Calculated properties

crystal, symmetry, system, functional, remark, result, experimental value
HfTi3Bi2P2, P3m1, "(11-20) slab, 3.7-Å-thick slab", MACE-MPA-0 (machine-learned potential), -, surface energy γ 1.02 J m⁻², -
Cs2InBiI6, Fm-3m, -, DFT-HSE06, -, volume 50.4 Å³/atom, -
TlAsS2, P-1, -, rev-vdW-DF2, -, volume 26.0 Å³/atom, TlAsS2 (P21/c): volume = 25.73 Å³/atom (diffraction)
CaY3, P-6m2, -, PET-OMat-S (machine-learned potential), -, volume 34.5 Å³/atom, -
SrIrPdGa2, P4/nmm, "(100) surface, 8.7 Å film", DFT (LDA), doubtful: it includes the strain energy of another functional's geometry, surface energy γ 1.33 J m⁻², -
Sc6Ru5Fe, Immm, "neutral Fe on the Ru site (site 3 of 3), 24-atom host supercell", HISS, -, density of states within about 0.4 eV of the Fermi energy 0.385 states/eV per atom; spin polarization around the Fermi energy -8.27 %; M_tot per cell 7.263 Bohr magnetons; maximum atom-resolved spin moment 3.169 Bohr magnetons, -
Sr2PdCuAs4, Amm2, -, DFT-PBEsol, -, volume 21.0 Å³/atom, -
Mo3Ru, Pm-3n, "neutral Mo vacancy, 32-atom host supercell", DFT-r2SCAN, -, density of states within about 0.4 eV of the Fermi energy 0.981 states/eV per atom, -
CaSc4Ga5, P4/mmm, -, DFT-PBEsol, -, lowest optical phonon frequency at Γ (imaginary shown as negative) 66.31 cm-1, -
Cr6AlP, Pm-3, "Se-on-P substitution, 1 out of 4", DFT-HSE06, -, density of states within about 0.4 eV of the Fermi energy 0.481 states/eV per atom, -
Fe4Ir, -, "slab cut parallel to the (110) plane, ~9 Å slab cut parallel to {310} of the cubic parent structure, with Ru occupying the outermost Fe sites", GAM, doubtful, work function 4.20 eV, -
Ta3Ru, Fm-3m, -, DFT-r2SCAN, -, density of states within about 0.2 eV of the Fermi energy 0.593 states/eV per atom; average band velocity magnitude at EF 5.192 10⁵ m/s, -